When tetragonal LaVO₄ is calculated with a learned potential, quasi-harmonic to first order, on a structure that the potential relaxed and DFT didn't, the MLIP-predicted c-axis CTE at 300 K is 6.3 ppm/°C. Measurements on LaVO4 (P21/c) find a linear thermal expansion coefficient of 9.74 10⁻⁶/K (303 to 1173 K, high-temperature powder XRD). When tetragonal samarium vanadium oxide SmVO₄ (#141) is calculated with a learned potential, quasi-harmonic to first order, on a structure that the potential relaxed and DFT didn't, the MLIP-predicted c-axis CTE at 300 K is 7.1 ppm/°C. Measurements on it find a linear thermal expansion coefficient of 10.29 10⁻⁶/K (powder, along c, 303 to 1173 K, high-temperature X-ray diffraction). We ran a learned potential, quasi-harmonic to first order, on a structure that the potential relaxed and DFT didn't on rhombohedral ZrTa₆B₄C₅ (#166) and found that its MLIP-predicted c-axis CTE at 300 K is 5.6 ppm/°C.